Task: estimate the PBE result for CoRu (R-3m, No. 166) (using the CoFe cell parameters).
Answer: net magnetization 0.0 Bohr magnetons per atom

Q: What does PBE give for KCrSe2 (R3m, No. 160)?
A: The net magnetization is 0.8 Bohr magnetons per atom.
Experiment gives KCrSe2 (R-3m) a saturation moment per atom of 0.6825 μB (in a saturating field, 2 K, vibrating-sample magnetometry).

Q: What does PBEsol give for Zr2VN (P63/mmc, No. 194)?
A: The net magnetization is 0.3 Bohr magnetons per atom.

Task: estimate the r²SCAN result for YTiFe4 (F-43m, No. 216) (using the YHfFe4 cell parameters) (remark: doubtful).
Answer: net magnetization 1.1 Bohr magnetons per atom

Q: What does LDA give for L10 NiFe?
A: The net magnetization is 1.6 Bohr magnetons per atom.
Measurements on Fe0.5Ni0.5 (alloy, Fm-3m) find a saturation moment per atom of 1.65 μB (magnetisation).

Q: What does PBEsol give for Pb3SnRu2O9 (P4/mmm, No. 123) (-1% (100) biaxial strain)?
A: The net magnetization is 0.2 Bohr magnetons per atom.

Task: estimate the PBE+U result for MnO (I-4m2, No. 119).
Answer: net magnetization 0.0 Bohr magnetons per atom

Q: What does PBEsol give for Ti3Ru2Al3 (Pmm2) (-0.8% uniaxial strain along [100])?
A: The net magnetization is 0.0 Bohr magnetons per atom.

Q: What does PBEsol give for Zr2OsCo3 (R-3m, No. 166)?
A: The net magnetization is 0.2 Bohr magnetons per atom.

Q: What does PBE give for Ni4ZnO5 (Immm, No. 71)?
A: The net magnetization is 0.7 Bohr magnetons per atom.

Q: What does r²SCAN give for Ag2Ni5Ge4O14 (P-1, No. 2)?
A: The net magnetization is 0.1 Bohr magnetons per atom.

Q: What does revTPSS give for CeRhCd2In3 (P-4m2, No. 115)?
A: The net magnetization is 0.1 Bohr magnetons per atom.